Measurements on BeF2 (P6222) find a volume of 12.43 Å³/atom (diffraction). r2SCAN+rVV10 gives tetragonal beryllium fluoride (I4/mcm, tetragonal) an atomic volume of 10.9 Å³ per atom.